DFT results

CsRbSnI₆ (cesium rubidium tin iodide) (space group P4/nmm) | PET-OMat-S (machine-learned potential) | highest zone-centre vibration of the computed cell: 151.0 cm⁻¹
YScS (yttrium scandium sulfide) (space group P4/nmm) | DFT (r2SCAN) | calculated band gap: 0.00 eV
stannite-type Cu₂CdSiTe₄, (100) biaxial strain, ε = -1.5% | DFT (r2SCAN) | energy relative to the unstrained cell: 2.745 meV/atom | mean in-plane stress, positive in tension: -1.025 GPa
In₂Ga₅N₅Sb₂ (space group R3m) | DFT (r2SCAN) | density: 6.394 g/cm³ | mean distance to the nearest neighbour: 2.167 Å | lattice constant a: 3.343 Å | lattice constant c: 71.79 Å | mean distance from the N site to its 4 nearest neighbours: 2.041 Å
Ga₄NP₂As (space group P3m1), P3m1-type order, 30% pairs of dissimilar atoms | hybrid DFT (HSE06) (remark: doubtful: it includes the strain energy of another functional's geometry) | energy relative to the P3m1 order with 20% unlike pairs: -1.009 meV/atom
intermetallic YScAl₄ (space group Pmma) | SCAN (remark: doubtful: it includes the strain energy of another functional's geometry) | formation energy: -0.54 eV per atom
intermetallic Cu₇PtAu (space group Imm2) | DFT (r2SCAN) | density of states within about 0.2 eV of the Fermi level: 0.299 states/eV per atom
FeCo5Ga4 (space group P4/mmm), +0.8% biaxial strain in the (100) plane | DFT (PBEsol) | density of states within about 0.2 eV of the Fermi level: 0.542 states/eV per atom | spin polarisation near the Fermi level: 11.79 % | largest spin moment on one atom: 2.774 μB | energy relative to the unstrained cell: 0.887 meV/atom | mean in-plane stress, positive in tension: 1.749 GPa
Fe₂Ga₂Se₅ (iron gallium selenide) (space group P3̄m1) | hybrid DFT (HSE06) (remark: not the ground state) | largest spin moment on one atom: 3.593 μB
Hf2Ni2Zn3 (space group C2/m) | MACE-MPA-0 (machine-learned potential) | formation energy: -0.38 eV per atom
Ti₅Ge₂Si₃ (space group P2/m) | DFT (r2SCAN) | shortest distance from Ge to its first shell of neighbours: 2.734 Å | longest distance from Ge to its first shell of neighbours: 2.863 Å
RuTi₂O₆ (ruthenium titanium oxide) (space group P312), (0001) biaxial strain, ε = +1.5% | BLYP | density of states within about 0.2 eV of the Fermi level: 0.390 states/eV per atom | spin polarisation near the Fermi level: -65.04 % | largest spin moment on one atom: 1.184 μB
NaBiS2 (space group R-3m) | DFT (PBEsol) | volume: 23.4 Å³ per atom
Li₂TiCl₆ (lithium titanium chloride) (space group P3̄1m) | CAM-B3LYP | calculated smallest direct gap: 6.717 eV
C₃H₉Br₂IS (space group C2/c), at 2 gigapascals | hybrid DFT (HSE06) | calculated smallest direct gap: 3.508 eV
Ti₄CrN₄ (titanium chromium nitride) (space group I4/m) | rVV10 | density of states within about 0.2 eV of the Fermi level: 0.429 states/eV per atom | spin polarisation near the Fermi level: -22.78 % | largest spin moment on one atom: 1.130 μB
intermetallic Fe₇Al (space group Fm3̄m) | revTPSS | density of states within about 0.2 eV of the Fermi level: 0.860 states/eV per atom | spin polarisation near the Fermi level: -54.24 % | largest spin moment on one atom: 2.628 μB
MnP-type NiSi, under +5.4% shear between [001] and [100] | HSEsol | calculated band gap: 0.00 eV; vs experiment: unstrained NiSi (Pnma): band gap 0 eV (a metal, no gap)
Rb₂KCu₃As₂ (rubidium potassium copper arsenide) (space group R3̄m) | DFT (PBEsol) (remark: without LO-TO splitting) | highest zone-center phonon: 291 cm⁻¹
C₂₃H₁₂F₃NO₆S₄ (space group P1̄), at 2 gigapascals | OFR2 | calculated band gap: 0.84 eV
intermetallic TiNi (space group P4/nmm) | DFT (r2SCAN) | volume: 13.4 Å³ per atom; vs experiment: TiNi (P21/m): volume 13.73 Å³/atom (diffraction)
bcc SF₆ | HSE06+D3 | mean distance to the nearest neighbour: 1.563 Å | shortest distance from F to its first shell of neighbours: 1.563 Å | longest distance from F to its first shell of neighbours: 1.563 Å
NaLiV₂Se₃S (space group C2/m) | DFT (PBEsol) (remark: doubtful: the gap is so narrow that the bands may be inverted) | electron effective mass: 0.82 electron masses
ZnO (space group Pm-3m) | PBEsol+U | density of states within about 0.2 eV of the Fermi level: 0.270 states/eV per atom | mean Fermi velocity: 1.481 10⁵ m/s